CsNO2 (P3121): calculated and measured properties

Lattice constant a
- calculated, r2SCAN meta-GGA: 5.93 Å
- lab: 5.867 Å (neutron powder diffraction)

Lattice constant c
- calculated, r2SCAN meta-GGA: 7.898 Å
- lab: 7.83 Å (neutron powder diffraction)